DFT results

With DFT (r2SCAN), we obtain for substitutional Mg on the Ag site (Mg<sub>Ag</sub>) in tetragonal Ba<sub>2</sub>AgZn<sub>4</sub>Ge<sub>3</sub> in P-4m2 (1 in 4) a lattice constant a of 4.506 Å, a c-axis lattice parameter of 10.78 Å, a mean distance between the dopant and its 4 nearest neighbours of 2.686 Å and a relative change in mean atomic volume of 0.357 %.

Calculations on As substituting for Ir in NbIr in P4/mmm (1 in 16) with DFT (r2SCAN) yield a lattice constant a of 2.848 Å, a c-axis lattice parameter of 3.909 Å, a mean distance between the dopant and its 12 nearest neighbours of 2.864 Å and a relative change in mean atomic volume of 0.113 %.

Calculations on tetragonal MgCe<sub>2</sub>Si<sub>2</sub> in P4/mbm with DFT (PBEsol) yield a lattice constant a of 7.212 Å and a c-axis lattice parameter of 4.269 Å.

With DFT (r2SCAN), we obtain for tetragonal PtNi<sub>4</sub> in I4/m a lattice constant a of 5.677 Å and a c-axis lattice parameter of 3.601 Å.

Calculations on substitutional As on the Se site (As<sub>Se</sub>) (site 3 of 3) in rhombohedral ordered MoSe<sub>1.75</sub>S<sub>0.25</sub> in R3m (1 in 14) with r²SCAN+D3(BJ) yield a lattice constant a of 6.604 Å, a c-axis lattice parameter of 18.92 Å, a mean distance between the dopant and its 3 nearest neighbours of 2.518 Å and a relative change in mean atomic volume of -1.611 %.

Calculations on substitutional O on the N site (O<sub>N</sub>) (site 5 of 5) in rhombohedral ordered In<sub>0.8</sub>Al<sub>0.2</sub>N in R3m (1 in 15) with DFT (r2SCAN) yield a lattice constant a of 3.452 Å, a c-axis lattice parameter of 42.71 Å, a mean distance between the dopant and its 4 nearest neighbours of 2.206 Å and a relative change in mean atomic volume of 0.807 %.

Calculations on Al2Se5 in C2/m with r²SCAN+D3(BJ) yield a lattice constant a of 12.76 Å, a unit cell dimension b of 3.774 Å and a c-axis lattice parameter of 9.010 Å.

Calculations on substitutional Ru on the Co site (Ru<sub>Co</sub>) in hexagonal Ti<sub>2</sub>CoAl<sub>3</sub> in P6<sub>3</sub>/mmc (16.7% Ru) with DFT (PBEsol) yield a lattice constant a of 5.071 Å, a c-axis lattice parameter of 7.871 Å, a mean distance between the dopant and its 6 nearest neighbours of 2.514 Å and a relative change in mean atomic volume of 0.864 %.

Calculations on pilsenite (Bi4Te3) in R-3m with DFT (r2SCAN) yield a lattice constant a of 4.469 Å and a c-axis lattice parameter of 43.64 Å. In the lab, it shows a = 4.444 Å (powder XRD).

With hybrid DFT (HSE06), we obtain for substitutional Si on the O site (Si<sub>O</sub>) (next to 1 Ge) in hexagonal Bi<sub>2</sub>Ge<sub>3</sub>O<sub>9</sub> in P6<sub>3</sub>/m (1 in 18) a lattice constant a of 7.132 Å, a c-axis lattice parameter of 10.75 Å, a ⟨d<sub>NN</sub>⟩ at the dopant site of 1.848 Å and a relative change in mean atomic volume of 7.891 %.

Calculations on tetragonal Ir<sub>5</sub>Rh<sub>4</sub> in I4/mmm with DFT (r2SCAN) yield a lattice constant a of 8.107 Å, a c-axis lattice parameter of 3.826 Å, a density of 18.13 g/cm^3, an average nearest-neighbor distance of 2.686 Å and a minimum interatomic distance of 2.675 Å.

With DFT (r2SCAN), we obtain for monoclinic Y<sub>6</sub>P<sub>5</sub>As in C2/m a lattice constant a of 6.990 Å, a unit cell dimension b of 12.11 Å, a c-axis lattice parameter of 6.990 Å, a density of 4.545 g/cm^3, an average nearest-neighbor distance of 2.837 Å and a conventional-cell β of 109.5 °.

With hybrid DFT (HSE06), we obtain for Mg4SnSiO8 in C2/m a lattice constant a of 10.28 Å, a unit cell dimension b of 5.905 Å and a c-axis lattice parameter of 5.945 Å.

With DFT (PBEsol), we obtain for substitutional Ni on the Rh site (Ni<sub>Rh</sub>) (site 1 of 2) in hexagonal Rh<sub>3</sub>Co<sub>7</sub> in P-6m2 (16.7% Ni) a lattice constant a of 2.556 Å, a c-axis lattice parameter of 20.20 Å, a mean distance between the dopant and its 12 nearest neighbours of 2.503 Å and a relative change in mean atomic volume of -1.597 %.

Calculations on substitutional Ti on the Si site (Ti<sub>Si</sub>) in orthorhombic beryllium silicon nitride in Pna2<sub>1</sub> (1 in 8) with hybrid DFT (HSE06) yield a lattice constant a of 5.015 Å, a unit cell dimension b of 5.767 Å, a c-axis lattice parameter of 4.676 Å, a mean distance between the dopant and its 4 nearest neighbours of 1.881 Å and a relative change in mean atomic volume of 2.099 %.

With hybrid DFT (HSE06), we obtain for substitutional Cl on the O site (Cl<sub>O</sub>) (site 2 of 5) in orthorhombic LuScHfO<sub>5</sub> in Cmc2<sub>1</sub> (1 in 20) a lattice constant a of 3.990 Å, a unit cell dimension b of 10.58 Å, a c-axis lattice parameter of 10.74 Å and a relative change in mean atomic volume of 0.292 %.

With DFT (r2SCAN), we obtain for Ti5Rh3 in P63/mcm a lattice constant a of 7.558 Å and a c-axis lattice parameter of 5.064 Å.

With DFT (r2SCAN), we obtain for AgHgSBr in Pmma a lattice constant a of 9.634 Å, a unit cell dimension b of 4.669 Å and a c-axis lattice parameter of 9.669 Å. Measurements on it find a = 9.648, b = 4.661, c = 9.426 Å (on the paper's own axes).

Calculations on Au substituting for In in L12 Pt3In in Pm-3m (1 in 8) with DFT (r2SCAN) yield a lattice constant a of 4.011 Å, a mean distance between the dopant and its 12 nearest neighbours of 2.840 Å and a relative change in mean atomic volume of -0.255 %.

Calculations on V5Pt4Ni in P4/mmm with DFT (r2SCAN) yield a lattice constant a of 2.668 Å, a c-axis lattice parameter of 19.08 Å, a density of 13.38 g/cm^3, an average nearest-neighbor distance of 2.635 Å and a minimum interatomic distance of 2.561 Å.

With hybrid DFT (HSE06), we obtain for substitutional Co on the Zn site (Co<sub>Zn</sub>) in orthorhombic zinc metasilicate in Ibam (1 in 8) a lattice constant a of 9.403 Å, a unit cell dimension b of 10.90 Å, a c-axis lattice parameter of 5.473 Å, a mean distance between the dopant and its 4 nearest neighbours of 1.951 Å and a relative change in mean atomic volume of 0.061 %.

With hybrid DFT (HSE06), we obtain for tetragonal K<sub>2</sub>TeI<sub>4</sub> in I4/mmm a lattice constant a of 8.357 Å and a c-axis lattice parameter of 9.241 Å.

With DFT (r2SCAN), we obtain for substitutional Ge on the Al site (Ge<sub>Al</sub>) (site 2 of 3) in hexagonal MoAl<sub>5</sub> in P6<sub>3</sub>22 (1 in 30) a lattice constant a of 4.880 Å, a c-axis lattice parameter of 8.807 Å, a mean distance between the dopant and its 12 nearest neighbours of 2.780 Å and a relative change in mean atomic volume of 0.018 %.

Calculations on substitutional Tl on the In site (Tl<sub>In</sub>) in tetragonal AgCuInGaSe<sub>4</sub> in I-4 (1 in 4) with DFT (r2SCAN) yield a lattice constant a of 5.917 Å, a c-axis lattice parameter of 11.37 Å, a mean distance between the dopant and its 4 nearest neighbours of 2.704 Å and a relative change in mean atomic volume of 0.624 %.